Crystal, Space group, Case, Theory, Result, experiment
NaH2N, P-421m, "-1.5% biaxial strain in (001), no Poisson relaxation", rVV10, E_strain 1.022 meV/atom; mean in-plane stress σ_∥ (positive = tensile) -1.158 GPa, -
MgZn3Se2Te2, Pm, -, PBEsol, conduction-band effective mass 0.11 m_0, -
LaCuO3, R-3c, -, r2SCAN, V/N 11.4 Å³ per atom, volume = 11.54 Å³/atom (diffraction)
PbRuTeO6, P312, pressurized to 5 GPa, PBEsol, net magnetization 0.22 μ_B/atom, -